monoclinic Zr2O2TeS (P21, #4)
functional: DFT-r2SCAN
formation energy per atom: -2.47 eV/atom

rhombohedral In2Au3Sb5 (R3m, #160), (11-20) slab, 6.7 Å slab
functional: DFT-r2SCAN
remark: doubtful
density of states N(E) averaged over approximately EF ± 0.2 eV: 0.245 states/eV per atom

Ga2AsBi (R3m), (11-20) surface, 6.3 Å film
functional: MACE-MPA-0 (machine-learned potential)
surface energy γ: 0.32 J m-2

rhombohedral GeBiSbTe4 (R3m, #160), 2D form, 1L
functional: DFT (LDA)
remark: doubtful: it includes the strain energy of another functional's geometry
formation energy per atom: -0.03 eV/atom

monoclinic InGaAlN3 (Cm, #8), Ge substitutional on In (site 1 of 2), 1/6 substitution
functional: PBE+D2
theoretical widest DOS gap near the Fermi level EF: 1.293 eV
theoretical gap between the highest occupied and lowest unoccupied levels: 0.000 eV

monoclinic aluminum orthotantalate (C2/m, #12)
functional: DFT-PBEsol
formation energy per atom: -3.00 eV/atom

AlB2-type ZrB2 (P6/mmm), (11-20) surface, 9.4 Å film
functional: DFT-r2SCAN
remark: doubtful: it includes the strain energy of another functional's geometry
surface energy γ: 3.55 J m-2

monoclinic Sc3Al2InN6 (C2/m, #12)
functional: optB88-vdW
remark: doubtful: it includes the strain energy of another functional's geometry
formation energy per atom: -1.44 eV/atom

rhombohedral BiSbS3 (R3m, #160)
functional: PBE+D3(BJ)
theoretical minimum direct band gap: 0.389 eV

monoclinic W2Mo3 (C2/m, #12), (100) slab, 7.0 Å slab
functional: DFT-PBEsol
density of states N(E) averaged over approximately EF ± 0.2 eV: 0.870 states/eV per atom

trigonal Pb6SeTe5 (P-3m1, #164), (10-10) slab, 7.8 Å slab
functional: MACE-MPA-0 (machine-learned potential)
surface energy γ: 0.28 J m-2

monoclinic K5Cl3Br2 (C2/m, #12), (100) slab, 6.6 Å slab
functional: DFT-r2SCAN
ionisation energy: 5.54 eV

WMo3N4 (P-6m2), O substituting for N (next to 6 Mo), 1 in 16
functional: DFT (LDA)
substitution energy: -0.43 eV

pyrite iridium(IV) oxide, (001) slab, 9.7 Å slab
functional: DFT-r2SCAN
density of states N(E) averaged over approximately EF ± 0.2 eV: 0.736 states/eV per atom

Pt2Mo-type MoNi2 (Immm, #71), (110) slab, 4.2 Å slab
functional: DFT-PBE
remark: doubtful: it includes the strain energy of another functional's geometry
surface energy γ: 2.12 J m-2

Mn3VIn2B4 (Cm)
functional: SevenNet-0 (machine-learned potential)
V/N: 10.8 A^3/atom

monoclinic iridium(IV) selenide (C2/m, #12)
functional: DFT-r2SCAN
formation energy per atom: -0.40 eV/atom

trigonal MgCd2PAs (P3m1, #156)
functional: PET-OMat-S (machine-learned potential)
bulk modulus B: 54 GPa

CsHgF3 (P4/mmm), neutral Hg vacancy, under -1.2% of biaxial strain in the (001) plane, 30-atom cell
functional: DFT-PBE
remark: doubtful
M_tot per cell: 0.437 μB
largest atomic spin magnetic moment: 0.041 μB

trigonal Ti4Al2CN (P-3m1, #164), (11-20) slab, 6.1 Å slab
functional: DFT-PBE
density of states N(E) averaged over approximately EF ± 0.2 eV: 0.680 states/eV per atom

trigonal MoSSe (P-3m1, #164), 2D form, 1L
functional: DFT-r2SCAN
remark: doubtful
E_vac − E_CBM: 3.67 eV

orthorhombic elemental ruthenium (Cmcm, #63)
functional: PET-OMAD-S (machine-learned potential)
V/N: 13.3 A^3/atom
lab value: Ru (P63/mmc): volume = 13.57 Å³/atom (diffraction)

ScAlN2 (P4/mmm), (110) surface, 15.0 Å film
functional: DFT-PBEsol
surface energy γ: 1.14 J m-2

monoclinic ScGaO3 (C2/m, #12), (100) slab, 19.0 Å slab
functional: DFT-PBE
ionisation energy: 6.46 eV

orthorhombic GaAl2As3 (Imm2, #44), (100) slab, 8.0 Å slab
functional: DFT-PBE
ionisation energy: 5.23 eV

hexagonal molybdenum mononitride (P63/mmc, #194), neutral Mo-site vacancy (site 1 of 2), 32-atom supercell
functional: DFT (LDA)
density of states N(E) averaged over approximately EF ± 0.4 eV: 0.408 states/eV per atom

orthorhombic calcium magnesium silicide (Pnma, #62)
functional: DFT-PBEsol
a-axis length: 7.386 Å
cell length b: 4.397 Å
c lattice constant: 8.233 Å
ρ_calc: 2.297 g cm⁻³
average nearest-neighbour interatomic distance: 2.836 Å
shortest interatomic distance: 2.722 Å
lab value: a = 7.476, b = 4.426, c = 8.301 Å (powder XRD, on the paper's own axes)

tetragonal Ga3AsSb2 (I-4m2, #119), (100) slab, 8.4 Å slab
functional: PBE+D3(BJ)
ionisation energy: 4.50 eV

tetragonal BaSrTa2O6 (P4/mmm, #123), Cl substitutional on O (site 1 of 3), 1/24 substitution
functional: DFT-PBEsol
substitution energy: 4.99 eV

orthorhombic TaVS5 (Pmm2, #25), 2D form, 2-layer
functional: DFT-PBE
density of states N(E) averaged over approximately EF ± 0.2 eV: 0.262 states/eV per atom

Janus PtSSe (P3m1, #156), 2D form, 5-layer
functional: DFT-PBE
remark: doubtful
density of states N(E) averaged over approximately EF ± 0.2 eV: 0.165 states/eV per atom

orthorhombic In3P2As (Imm2, #44)
functional: DFT-PBE
remark: doubtful: the gap is so narrow that the bands may be crossed or inverted
theoretical minimum direct band gap: 0.111 eV